First-principles data

With PET-OMAD-S (machine-learned potential), we obtain for Y3InN4 (I4/mmm) a bulk modulus B_0 of 156 GPa.
Calculations on ordered ZrS1.5Se0.5 (P3m1) with r2SCAN+rVV10 yield a bulk modulus B_0 of 37 GPa.
Calculations on Ga3ScO6 (R32) with GFN1-xTB (tight binding) yield a bulk modulus B_0 of 132 GPa.
As measured, Sn (I41/amd) has a bulk modulus of 56.82 GPa (diamond anvil XRD). Calculations on Sn (Cmmm) with PET-MAD-S 1.6 (machine-learned potential) (remark: doubtful) yield a bulk modulus B_0 of 44 GPa.
Calculations on PtPd3SiGe3 (Pm) with SevenNet-l3i5 (machine-learned potential) yield a bulk modulus B_0 of 125 GPa.
Calculations on NaBaTiBiO6 (F-43m) with MACE-MPA-0 (machine-learned potential) yield a bulk modulus B_0 of 127 GPa.
As measured, WSi2 (I4/mmm) has a bulk modulus of 222 GPa. With DFT-PBE, we obtain for C40 WSi2 a bulk modulus B_0 of 221 GPa.
Calculations on K2NiF4-type Ba2ZrO4 with CHGNet 0.3.0 (machine-learned potential) yield a bulk modulus B_0 of 100 GPa.
With PET-OMAD-S (machine-learned potential), we obtain for PbSiGe2 (P-4m2) a bulk modulus B_0 of 54 GPa.
With PBEsol+U+D3, we obtain for delafossite AuAlO2 (R-3m) a bulk modulus B_0 of 196 GPa.
With PET-OMat-S (machine-learned potential), we obtain for CaMg2N2 (P-3m1) a bulk modulus B_0 of 100 GPa.
Calculations on Cd2HgF6 (Immm) with SevenNet-l3i5 (machine-learned potential) yield a bulk modulus B_0 of 92 GPa.
Calculations on WP (P-6m2) with DFT (LDA) yield a bulk modulus B_0 of 266 GPa.
With SevenNet-0+D3(BJ) (machine-learned potential), we obtain for KLaSn2O6 (Amm2) a bulk modulus B_0 of 142 GPa.
Calculations on Lu2InN3 (Immm) with SevenNet-0+D3(BJ) (machine-learned potential) yield a bulk modulus B_0 of 157 GPa.
With SevenNet-0+D3(BJ) (machine-learned potential), we obtain for CdInAlO4 (R3m) a bulk modulus B_0 of 154 GPa.
With DFT-PBE, we obtain for SrGaGeH (P3m1) a bulk modulus B_0 of 45 GPa.
Calculations on PbFe2TiO6 (R3) with PET-OMat-S (machine-learned potential) yield a bulk modulus B_0 of 145 GPa.
Measurements on LaS (Fm-3m) find a bulk modulus of 89 GPa (powder, synchrotron X-ray diffraction in a diamond anvil cell). Calculations on rock-salt LaS (Fm-3m) with DFT-PBE yield a bulk modulus B_0 of 81 GPa.
With DFT (LDA), we obtain for In3P2As (Imm2) a bulk modulus B_0 of 67 GPa.
Measurements on GaN (hexagonal, P63mc) find a bulk modulus of 188 GPa. With DFT (LDA), we obtain for GaN (P-6m2) a bulk modulus B_0 of 105 GPa.
With MACE-MPA-0 (machine-learned potential), we obtain for NaCuI2O6 (Pc) a bulk modulus B_0 of 19 GPa.
With DFT-PBEsol, we obtain for ordered Cs0.5Rb0.5F (P4/mmm) a bulk modulus B_0 of 33 GPa.
With DFT-PBE, we obtain for Ba2TiSnO6 (P4/mmm) (on the lattice of Sr2TiSnO6) a bulk modulus B_0 of 194 GPa.
With PET-OMAD-S (machine-learned potential), we obtain for HfTi3Si8 (Amm2) a bulk modulus B_0 of 133 GPa.
Calculations on Pb2CGe (R3m) with PET-OMat-S (machine-learned potential) yield a bulk modulus B_0 of 45 GPa.
With PET-OMat-S (machine-learned potential), we obtain for YAu3 (Pm-3m) a bulk modulus B_0 of 111 GPa.
With DFT-PBE, we obtain for RbLiSO4 (P63) a bulk modulus B_0 of 34 GPa.
Calculations on ordered Ga0.8Al0.2P (I-4m2) with DFT-PBE yield a bulk modulus B_0 of 78 GPa.
Calculations on HfSi5N8 (Pm) with GFN1-xTB (tight binding) yield a bulk modulus B_0 of 163 GPa.
With PET-OMAD-S (machine-learned potential), we obtain for L12 Pt3Zn a bulk modulus B_0 of 214 GPa.
In the lab, PbTiO3 (tetragonal perovskite, P4mm) shows a bulk modulus of 88 GPa (single crystal, Brillouin light scattering). Calculations on cubic PbTiO3 (Pm-3m) with DFT (LDA) yield a bulk modulus B_0 of 205 GPa.